PBE+U predicts that GdRhGa (Pnma) has a formation energy of -0.83 eV per atom.
In experiments on LiBiO2 (Ibam), the volume is 14.51 Å³/atom (diffraction). PBE+D3(BJ) gives LiBiO2 (P4mm) a volume of 13.8 Å³ per atom.
PBEsol gives NaLaHf2O6 (P4/mmm) a density of 7.545 g/cm³, a mean distance to the nearest neighbour of 2.195 Å, a lattice constant a of 4.052 Å, a lattice constant c of 8.244 Å and a mean distance from the Hf site to its 6 nearest neighbours of 2.052 Å.
r2SCAN gives MoCrO4 (Cmm2) (+2% [100] uniaxial strain) a magnetic moment of 0.00 μB per atom.
When MgCl2 (chloromagnesite) is measured, the refractive index is 1.675 (at 589 nm, single value). PBEsol gives MgCl2 (Pnnm) a lowest optical phonon at the zone centre (negative if imaginary) of 57.32 cm⁻¹, a mean electronic relative permittivity of 3.122 and a long-wavelength refractive index (mean over directions) of 1.767.
SevenNet-0 (machine-learned potential) predicts that Zn2Sc3AlO8 (R-3m) has a shear modulus (Hill average) of 68.14 GPa, a Young's modulus (Hill average) of 177.7 GPa, an elastic constant C11 of 248.2 GPa, an elastic constant C12 of 109.8 GPa, an elastic constant C13 of 95.54 GPa and an elastic constant C33 of 261.0 GPa.
MACE-MPA-0 (machine-learned potential) gives BaSrTiSnO6 (P42/mmc) a formation energy of -2.80 eV per atom.
SCAN predicts that Sn2GeSiO6 (R3) has a calculated smallest direct gap of 3.319 eV.
PBE gives ordered Hf0.75Zr0.25O2 (P-42m) (+1% [001] uniaxial strain) a mean transverse strain of -0.094 %.
PET-MAD-S 1.6 (machine-learned potential) predicts that HfTi2TaSi8 (Pm) has a lowest optical phonon at the zone centre (negative if imaginary) of 113.4 cm⁻¹.
PBE+D3(BJ) predicts that GaB3P4 (P-43m) has a volume of 13.6 Å³ per atom.
PET-OMAD-S (machine-learned potential) predicts that Cd3B2Sn3C2 (P-6m2) has a volume of 17.5 Å³ per atom.
r2SCAN gives a two-dimensional structure of Sb2Se2Te (+1.5% equibiaxial in-plane strain) an electron affinity of 4.85 eV.
PET-OMat-S (machine-learned potential) predicts that B2 W0.5Mo0.5 has a shear modulus (Hill average) of 133.7 GPa, a Young's modulus (Hill average) of 344.6 GPa, an elastic constant C11 of 474.5 GPa, an elastic constant C12 of 171.6 GPa, an elastic constant C44 of 122.9 GPa and a Poisson's ratio (Hill average) of 0.289.
PET-OMat-S (machine-learned potential) predicts that ordered Mg0.25Zn0.75O (I-42m) (-0.75% equibiaxial strain in (100)) has an energy relative to the unstrained cell of 0.451 meV/atom and a mean in-plane stress, positive in tension of -0.806 GPa.
MACE-MPA-0 (machine-learned potential) predicts that MgCo5O6 (Cm) has a volume of 12.4 Å³ per atom.